Computed values

## HgTiO3 (R3c)
DFT (r2SCAN) results
mass density: 8.54 g/cm³
formation energy ΔEcp relative to the most competing phases: 71 meV/atom
cohesive energy: 4.82 eV per atom

## Zn5Sn3VN9 (P21)
hybrid DFT (HSE06) results
theoretical band gap Eg: 2.19 eV

## calcium lanthanum titanium nitride Ca3LaTi4N8 (Cmm2, no. 35)
DFT (r2SCAN) results
mass density: 4.35 g/cm³
formation energy ΔEcp relative to the most competing phases: 11 meV/atom
cohesive energy: 5.85 eV per atom
Fermi-level density of states: 0.16 per eV per atom

## LaCu7O12 (Im-3)
r2SCAN+U results
shear modulus G: 96 GPa
E-modulus: 249 GPa

## rubidium strontium antimonide RbSrSb (P4/nmm, no. 129), (103) facet
DFT (r2SCAN) results
specific surface energy: 0.30 J/m2

## Y4As3 (R-3m)
r2SCAN with the coupling to phonons results
Sommerfeld constant γ from r2SCAN: 7.44 mJ/(mol K²)

## ordered Ga0.75Al0.25N (Pmn2_1, no. 31)
DFT (r2SCAN) results
mass density: 5.45 g/cm³
formation energy ΔEcp relative to the most competing phases: 2 meV/atom
cohesive energy: 4.80 eV per atom

## dimorphite (As4S3)
hybrid DFT (HSE06) results
theoretical direct gap Eg^dir: 2.89 eV

## Al8Hf3N12 (P31m)
DFT (r2SCAN) results
mass density: 5.78 g/cm³
cohesive energy: 6.15 eV per atom

## HfNbCu (P4/nmm), spin-orbit: if heavy
Eliashberg theory (on r2SCAN's linear response, with PBEsol's spin-orbit correction) results
superconducting Tc within the isotropic approximation to Eliashberg theory: 3.9 K
anisotropic Eliashberg Tc with the r2SCAN functional (incl. SOC correction, if any): 4.5 K
λ: 0.68
ω_log (r2SCAN, with any SOC correction): 15.0 meV
Sommerfeld constant from r2SCAN with any spin-orbit coupling correction included: 9.20 mJ/(mol K²)
clean-limit London penetration depth (r2SCAN, with any spin-orbit correction): 50 nm

## Bi2Te3-type In2Te3
DFT (r2SCAN) results
photon-energy span of the hyperbolic band: 0.00 eV
chroma: 6
color coordinate L*: 76
CIE a*: -1
colour coordinate b*: -6
smallest eigenvalue of the plasma frequency tensor: 2.47 eV

## GeB5As4 (I-4, no. 82)
DFT (r2SCAN) results
net magnetic moment μ: 0.00 μB/atom

## Sr2HgSn intermetallic (Fm-3m, no. 225), temperature: 600, bands: hse06, carriers: holes, doping: 19
strained cells' stresses (r2SCAN) results
longitudinal elastic stiffness given to AMSET: 67 GPa

## ordered Cs0.5Rb0.5Bi (P2_1, no. 4)
hybrid DFT (HSE06) results
theoretical band gap Eg: 0.78 eV

## BaCO3 (R3m)
hybrid DFT (HSE06) results
average volume per atom: 15.3 Å³ per atom
experiment: BaCO3 (Pnma): volume 15.23 Å³/atom (diffraction)

## magnesium tin telluride MgSn4Te5 (C2/m, no. 12)
r2SCAN+rVV10 results
shear modulus G: 28 GPa
E-modulus: 69 GPa

## bismuth telluride Bi7Te (Pnnm, no. 58), wavelength: 633, thickness: 10
r2SCAN+rVV10 results
smallest eigenvalue of the plasma frequency tensor: 0.47 eV
ratio of the two largest principal plasma energies (smaller/larger): 0.85
R at 633 nm: 80 %
plasmonic quality factor −ε1/ε2 at 633 nm: 0.72
color coordinate L*: 92
CIE a*: -2

## ScPo (Fm-3m)
DFT (r2SCAN) results
ΔHf: -0.87 eV per atom

## lithium niobium tungsten oxide LiNbWO6 (R3, no. 146)
r2SCAN, harmonic results
lowest Γ-point optical phonon frequency (r2SCAN, negative if imaginary): 127 1/cm
highest Γ-point phonon frequency without LO-TO splitting (r2SCAN): 977 1/cm
r2SCAN minimum phonon frequency ω_min over cell-doubling modes (< 0 if imaginary): 74 1/cm
largest imaginary phonon frequency (r2SCAN, given as negative, 0 if none): 0 1/cm
maximum phonon energy ħω_max (r²SCAN): 985 1/cm
mean phonon wavenumber at the r²SCAN level: 388 1/cm

## calcium lanthanum silver selenide CaLaAgSe3 (Pnma, no. 62)
r2SCAN with the gap of HSE06, with independent particles results
Im(ñ) of the film at 248 nm: 1.67
film refractive index at 248 nm: 2.75

## iron indium oxide Fe3InO6 (Ia-3, no. 206), temperature: 300, grain: 50
r2SCAN+U results
remark: without scattering by spins
r2SCAN+U Boltzmann-transport lattice thermal conductivity κl along the highest-κ direction at 300 K: 6.27 W/(m K)
average κL at 300 K without isotope scattering (r2SCAN+U, phonon BTE): 6.30 W/(m K)
BTE-calculated LTC along the a axis at 300 K using r2SCAN+U: 6.27 W/(m K)
lattice contribution to the thermal conductivity along b at 300 K (Peierls–Boltzmann equation, r2SCAN with a Hubbard U correction): 6.27 W/(m K)
lattice thermal conductivity along the c axis at 300 K (BTE, r2SCAN+U): 6.27 W/(m K)

## Hf2O3Se (P2_1, no. 4)
HSE06, on the structure from r2SCAN+rVV10 results
electronic contribution to the relative permittivity at the HSE06 level: 5.55

## IrPtP4 (Pbca)
DFT (r2SCAN) results
formation energy ΔEcp relative to the most competing phases: 16 meV/atom

## Bi4Ni2O9 (P21/c)
DFT (r2SCAN) results
bulk modulus: 116 GPa

## Sb2Te3 (P-3m1, no. 164), temperature: 300, bands: hse06, carriers: holes, doping: 19
phonons at Γ and the response to a field (r2SCAN+rVV10) results
DC dielectric constant specified in the AMSET settings: 97.1
effective polar optical phonon energy: 18 meV

## CdSbAs (I2_12_12_1, no. 24), temperature: 600, bands: hse06, carriers: holes, doping: 19
strained cells' stresses (r2SCAN+rVV10) results
longitudinal elastic stiffness given to AMSET: 67 GPa

## NaGaI4 (I-4)
hybrid DFT (HSE06) results
theoretical direct gap Eg^dir: 4.17 eV
mass density: 3.31 g/cm³
formation energy ΔEcp relative to the most competing phases: 16 meV/atom

## barium iridium oxide Ba3Ir2O9 (P-6m2, no. 187)
hybrid DFT (HSE06) results
ΔHf: -1.66 eV per atom

## CdMo3Se4 (P-1)
DFT (r2SCAN) results
bulk modulus: 62 GPa

## Mg2Cu3Zn intermetallic (R-3m, no. 166)
DFT (r2SCAN) results
ΔHf: -0.18 eV per atom

## CaAs2O6 (P63/mcm)
DFT (r2SCAN) results
mass density: 4.57 g/cm³
formation energy ΔEcp relative to the most competing phases: 6 meV/atom
cohesive energy: 4.69 eV per atom

## Ba7SrCaSi12O15(CN2)6N8 (P1, no. 1), gap: own, wavelength: 546, thickness: 500
an independent-particle absorption spectrum (r2SCAN, shifted to PBE0's gap) results
theoretical energy of the absorption threshold above the fundamental gap: 0.14 eV
refractive index at 546 nm: 1.76
birefringence at a wavelength of 546 nm: 0.220